Simulation summary

Task: estimate the PBEsol result for TiNbW2Co8 (P3m1) (+1.5% biaxial strain in the (11-20) plane).
Answer: a 4.685 Å, unit cell dimension c 7.671 Å, D_calc 11.31 g/cm3, average distance from each atom to its closest neighbor 2.430 Å, shortest Ti–X distance (X in the first shell) 2.701 Å and d_max from Ti to its first coordination shell 2.895 Å

Task: estimate the PBEsol result for tetrataenite (NiFe).
Answer: net magnetization 1.6 Bohr magnetons per atom
In the lab, NiFe (alloy, Fm-3m) shows a saturation moment per atom of 1.64 μB (magnetic induction).

Task: estimate the PBE+D3(BJ) result for NiPS3 (C2/m) (+1% uniaxial strain along [100]) (remark: not the ground state).
Answer: net magnetization 0.4 Bohr magnetons per atom

Q: What does MACE-MPA-0 (machine-learned potential) give for V3C2 (Pnma)?
A: The bulk modulus is 320 GPa.